DFT results

With HSE06@PBE, we obtain for GaSrGeH (space group P3m1) (biaxially strained by +0.5% in the (0001) plane) (remark: doubtful: the step to a band edge, which was taken from another method's bands, may not hold here) a calculated smallest direct gap of 1.070 eV.
With GW (G0W0 from PBEsol), we obtain for half-Heusler ZnLiAs (space group F-43m) a calculated smallest direct gap of 1.411 eV. As measured, it has a band gap of 1.5 eV (direct).
Calculations on wurtzite BP (biaxially strained by +2.4% in the (11-20) plane) with GW (G0W0 from PBE) yield a calculated smallest direct gap of 3.283 eV. In experiments on BP (F-43m), the smallest direct gap is 4.25 eV (film, photo- and electroreflectance).
Calculations on LiI (space group P6₃mc) with PBEsol yield a calculated smallest direct gap of 4.316 eV. Experimentally, LiI (P63mc) has an optical gap of 6.12 eV (film, exciton spectrum).
With HSE06@PBE, we obtain for Bi₂Mg₂Ca (space group P-3m1) (under 1 GPa pressure) a calculated smallest direct gap of 1.267 eV.
With GW (G0W0 from PBE), we obtain for AlInO₃ (space group R3m) a calculated smallest direct gap of 4.225 eV.
Calculations on ZrLi₂N₂ (space group P-3m1) (biaxially strained by -0.8% in the (0001) plane) with GW (G0W0 from PBEsol) yield a calculated smallest direct gap of 3.273 eV.
Calculations on rock-salt BaSe (space group Fm-3m) (under 6 GPa pressure) with GLLB-SC yield a calculated smallest direct gap of 3.479 eV. Measurements on BaSe (NaCl type, Fm-3m) at ambient pressure find a smallest direct gap of 3.66 eV (single crystal, 2 K, direct gap at X point).
Calculations on NaSbF₆ (space group Fm-3m) (under 10 GPa pressure) with PBE0@PBE yield a calculated smallest direct gap of 9.013 eV.
Calculations on ordered Mg₀.₅Zn₀.₅O (space group P3m1) (uniaxially strained by +3% along [0001]) with HSE06@PBE yield a calculated smallest direct gap of 3.497 eV. Experimentally, Mg0.5Zn0.5O (alloy, P63mc) has a band gap of 4.5 eV (film).
Calculations on zircon-type ZrSiO₄ (under 10 GPa pressure) with PBEsol yield a calculated smallest direct gap of 5.246 eV.
With PBEsol, we obtain for ordered Sc₀.₅Ga₀.₅N (space group R-3m) (at the lattice parameters of ScInN₂) a calculated smallest direct gap of 1.183 eV.
With HSE06@PBE, we obtain for alpha-quartz SiO2 (space group P3221) a calculated smallest direct gap of 7.988 eV. When SiO2 (P42/mnm) is measured, the optical gap is 8.75 eV (single crystal, 290 K, optical absorption threshold).
Calculations on B2AsSb (space group R3m) (+1.5% uniaxial strain along [0001]) with r2SCAN yield a calculated smallest direct gap of 1.621 eV.
With HSE06, we obtain for Ca₃NSb (space group Pm-3m) (uniaxially strained by -1.6% along [001]) a calculated smallest direct gap of 1.006 eV.
Calculations on LuLaO₃ (space group P-6m2) with PBEsol yield a calculated smallest direct gap of 2.020 eV. As measured, LuLaO3 (Pnma) has an optical gap of 5.6 eV (at an unstated temperature, on a single crystal).